Calculated properties

* CdSc2SnO6 (P-6m2, #187): r2SCAN meta-GGA formation energy per atom -2.44 eV per atom
* Mg4Zn3O7 (R-3m, #166): DFT (PBE) CBM effective mass 0.33 m_e
* InGa3Sb4 (Pmm2), +1.8% shear strain between [001] and [100]: DFT (PBE) average nearest-neighbour interatomic distance 2.706 Å, shortest Ga nearest-neighbour distance 2.681 Å, largest Ga–ligand distance in the first coordination shell 2.720 Å
* VPt2NiSi2 (Pmc21, #26): DFT (PBE) formation energy per atom -0.56 eV per atom
* rock-salt GaN (Fm-3m, #225): MS2 cell volume per atom 9.3 Å³ per atom; vs experimental value: GaN (P63mc): volume 11.52 Å³/atom (diffraction)
* In3B2P2As3 (R3m, #160): DFT (PBEsol) theoretical energy gap 0.00 eV
* NaAgO (P4/mmm): WC (remark: doubtful) DOS near E_F (about ±0.2 eV) 0.114 states/eV per atom
* AgCuAs2S2 (Pmn21, #31), -0.5% strain applied along the [100] axis: PBE+D3 DOS near E_F (about ±0.4 eV) 0.092 states/eV per atom, E_strain 0.078 meV per atom, uniaxial stress σ (positive in tension) -0.302 GPa
* RbLiClBr (R3m, #160): DFT-LDA theoretical direct band gap 3.883 eV
* MgZn2O3 (C2, #5), C2-type order, 50% pairs of dissimilar atoms: DFT (PBE) formation energy per atom -1.84 eV per atom
* ZrSi5N8 (R-3m, #166): DFT (PBEsol) bulk modulus K 260 GPa
* GeSiSb2Cl2 (Pmm2, #25), cell parameters taken from GeSiAs2Cl2: r²SCAN+D3(BJ) average nearest-neighbour interatomic distance 2.414 Å, mean distance between the antimony site and the 2 closest atoms 2.523 Å
* ordered In0.75Ga0.25Se, nanosheet: DFT (PBEsol) length of lattice vector a 7.862 Å, b lattice parameter 13.62 Å, average nearest-neighbour interatomic distance 2.545 Å, distance between the outermost atomic planes 5.377 Å, shortest In nearest-neighbour distance 2.619 Å, largest In–ligand distance in the first coordination shell 2.755 Å
* In2CO (P3m1, #156): SCAN density of states at the Fermi level 0.182 states/eV per atom, average v_F 4.404 10⁵ m/s
* Pt5RuGe2Si (Pm): DFT (PBEsol) (remark: doubtful: it includes the strain energy of another functional's geometry) formation energy per atom -0.38 eV per atom
* ZrSiO4 (P21212, #18): MS2 CBM effective mass 0.99 m_e
* ordered Hf0.4Zr0.6N (C2/m, #12): PET-OMat-S (machine-learned potential) cell volume per atom 12.0 Å³ per atom
* rutile ZnF2 (P42/mnm, #136): GW (G0W0 from PBE) theoretical energy gap 6.86 eV; vs experimental value: band gap 7.0 eV
* Ti2PtS2Se4 (P3m1, #156): PET-OMAD-S (machine-learned potential) (remark: doubtful: it includes the strain energy of another functional's geometry) formation energy per atom -0.92 eV per atom
* NaTaN2 (R-3m), +1.5% biaxial strain in the (0001) plane: DFT (PBEsol) (0001) out-of-plane strain -0.582 %
* ordered Sn0.5Ge0.5O (P4/nmm, #129), +1.6% (001) biaxial strain: rev-vdW-DF2 (remark: doubtful) harmonic mean of the directional hole effective masses 0.949 m_e
* HfNbCr2Mo4 (P4/mmm): DFT (PBEsol) (remark: doubtful: the average over energy may be far from the value at the Fermi level itself, and can even change the other way) DOS near E_F (about ±0.2 eV) 0.682 states/eV per atom
* Zr2NiZnGe2 (Immm, #71), -2.4% (010) biaxial strain: DFT (PBEsol) DOS near E_F (about ±0.2 eV) 0.443 states/eV per atom, E_strain 16.87 meV per atom, mean in-plane stress (negative in compression) -7.042 GPa
* epsilon-FeSi-type NiSi, uniaxial [001] strain of +2%, laterally clamped: PET-OMat-S (machine-learned potential) E_strain 3.032 meV per atom, uniaxial stress σ (positive in tension) 4.063 GPa